DFT results

In the lab, AgI (P63mc) shows a formation enthalpy of -14.91 kcal/mol (iodargyrite, 298 K). We ran revTPSS on beta-silver iodide and found that its ΔH<sub>f</sub> is -0.11 eV atom⁻¹.
As measured, La3Ni (Pnma) has a formation enthalpy of -52.1 kJ/mol. When La<sub>3</sub>Ni (Pnma, #62) is calculated with optB88-vdW, the ΔH<sub>f</sub> is -0.22 eV atom⁻¹.
When ZrGeTe4 (Cmc21) is calculated with rev-vdW-DF2, the ΔH<sub>f</sub> is -0.52 eV atom⁻¹.
We ran BLYP on YNi<sub>2</sub>B<sub>2</sub>C (yttrium nickel borocarbide) (I4/mmm, #139) and found that its ΔH<sub>f</sub> is -0.53 eV atom⁻¹.
In experiments on KClO3 (P21/m), the formation enthalpy is -397.7 kJ/mol (298.15 K, National Bureau of Standards evaluation of thermochemical measurements). We ran HSE06+D3 on monoclinic KClO3 (P21/m) and found that its ΔH<sub>f</sub> is -0.80 eV atom⁻¹.
We ran HSEsol on tetragonal neodymium vanadate and found that its ΔH<sub>f</sub> is -3.17 eV atom⁻¹.
When ScRu (Pm-3m) is measured, the formation enthalpy is -89 kJ/mol (powder, direct synthesis calorimetry). We ran HSEsol on B2 ScRu and found that its ΔH<sub>f</sub> is -0.68 eV atom⁻¹.
Experiment gives NaB3O5 (P21/c) a formation enthalpy of -2299.1 kJ/mol, or -2.6476 eV/atom (monoclinic, 298 K). We ran PBEsol on NaB<sub>3</sub>O<sub>5</sub> (sodium triborate) (P2<sub>1</sub>/c, #14) and found that its ΔH<sub>f</sub> is -2.44 eV atom⁻¹.
When TlAsS<sub>2</sub> (P2<sub>1</sub>/c, #14) is calculated with r2SCAN0, the ΔH<sub>f</sub> is -0.34 eV atom⁻¹.
Experiment gives Cs2SO4 (Pnma) a formation enthalpy of -339.38 kcal/mol (298 K). We ran PET-MAD (a learned potential that was trained on r2SCAN), at its own relaxed structure and not DFT's on Cs2SO4 (Pnma) and found that its ΔH<sub>f</sub> is -2.05 eV atom⁻¹.
When Ba3V2O8 (R-3m) is calculated with BEEF-vdW, the ΔH<sub>f</sub> is -2.96 eV atom⁻¹.
Measurements on TiCo (Pm-3m) find a formation enthalpy of -82.6 kJ/mol (298 K, direct synthesis calorimetry). We ran AM05 on B2 TiCo (Pm-3m, #221) and found that its ΔH<sub>f</sub> is -0.39 eV atom⁻¹.
Experiment gives NiSi (Pnma) a formation enthalpy of -89.6 kJ/mol (298 K). When MnP-type NiSi (Pnma) is calculated with PET-OMat (a learned potential that was trained on PBE), at its own relaxed structure and not DFT's, the ΔH<sub>f</sub> is -0.48 eV atom⁻¹.
In the lab, CuCl (F-43m) shows a formation enthalpy of -136 kJ/mol (298.16 K). When zincblende copper(I) chloride is calculated with revPBE+D3, the ΔH<sub>f</sub> is -0.29 eV atom⁻¹.
When Tl<sub>4</sub>Nb<sub>2</sub>S<sub>11</sub> (P-1, #2) is calculated with r2SCAN+rVV10, corrected for spin-orbit coupling, the ΔH<sub>f</sub> is -0.62 eV atom⁻¹.
Measurements on K2Mn(SO4)2(H2O)2 (phase not stated) find a formation enthalpy of -743.7 kcal/mol (298 K). We ran revPBE+D3 on K<sub>2</sub>Mn(SO<sub>4</sub>)<sub>2</sub>·2H<sub>2</sub>O (P-1, #2) (remark: D3 may have made this false) and found that its ΔH<sub>f</sub> is -1.49 eV atom⁻¹.
As measured, Mg(OH)2 (P-3m1) has a formation enthalpy of -924.66 kJ/mol (298 K). We ran PBE on brucite magnesium hydroxide and found that its ΔH<sub>f</sub> is -1.72 eV atom⁻¹.
We ran PBEsol on spinel CdCr2S4 (Fd-3m) and found that its ΔH<sub>f</sub> is -0.70 eV atom⁻¹.
We ran r2SCAN on zero-dimensional perovskite Cs4PbBr6 (R-3c) and found that its ΔH<sub>f</sub> is -1.81 eV atom⁻¹.
When Cs2SnI6 (Fm-3m) is calculated with PBEsol, the ΔH<sub>f</sub> is -0.91 eV atom⁻¹.
When Cs2Sb (Pnma) is calculated with rVV10, the ΔH<sub>f</sub> is -0.50 eV atom⁻¹.
When AgBiP<sub>2</sub>Se<sub>6</sub> (R-3, #148) is calculated with BEEF-vdW, the ΔH<sub>f</sub> is -0.19 eV atom⁻¹.
In experiments on KBO2 (R-3c), the formation enthalpy is -981.6 kJ/mol (298.15 K). When KBO<sub>2</sub> (potassium metaborate) (R-3c, #167) is calculated with r2SCAN+D4, the ΔH<sub>f</sub> is -2.48 eV atom⁻¹.
Measurements on Ni2HfAl (Fm-3m) find a formation enthalpy of -0.6032 eV/atom (high-temperature direct synthesis calorimetry). We ran AM05 on Heusler Ni2HfAl (Fm-3m) and found that its ΔH<sub>f</sub> is -0.65 eV atom⁻¹.